Q: What does DFT (PBEsol) give for intermetallic Mg3YZn3 [P6_3/m, hexagonal]?
A: The volume is 19.6 Å3/atom.

Task: estimate the DFT (PBEsol) result for gallium-III [I4/mmm, tetragonal].
Answer: volume 17.7 Å3/atom
As measured, Ga (Cmcm) has a volume of 18.63 Å³/atom (220 K, diffraction).

Task: estimate the r2SCAN meta-GGA result for NbSiSb [P4/nmm, tetragonal].
Answer: volume 18.3 Å3/atom

Task: estimate the SevenNet-0+D3(BJ) (machine-learned potential) result for Ag2MgSiSSe3 [Cm, monoclinic].
Answer: volume 23.8 Å3/atom

Task: estimate the r2SCAN meta-GGA result for intermetallic Ti5Ni7 [P-3m1, trigonal].
Answer: volume 12.8 Å3/atom

Task: estimate the EAM (force field) result for intermetallic FePdNi3 [P-1, triclinic].
Answer: volume 12.0 Å3/atom

Q: What does vdW-DF2 give for intermetallic Hf2InAl [P4/mmm, tetragonal]?
A: The volume is 21.4 Å3/atom.

Task: estimate the DFT-LDA result for RhAl2Cu2 [P4/m].
Answer: volume 12.5 Å3/atom

Q: What does r2SCAN+D3(BJ)-ATM give for gallium niobate [P2/c, monoclinic]?
A: The volume is 10.5 Å3/atom.
When GaNbO4 (C2) is measured, the volume is 12.59 Å³/atom (diffraction).

Task: estimate the DFT (PBEsol) result for Ag3AuSe2 (silver gold selenide) [R32, rhombohedral].
Answer: volume 21.3 Å3/atom
When Ag3AuSe2 (I4132) is measured, the volume is 20.62 Å³/atom (diffraction).

Task: estimate the HSE06 hybrid DFT result for Zr2NiPt [Pmc21].
Answer: volume 17.8 Å3/atom

Task: estimate the r2SCAN meta-GGA result for Mn4NiAuN2 (manganese nickel gold nitride) [P-6m2, hexagonal] (remark: doubtful).
Answer: volume 11.4 Å3/atom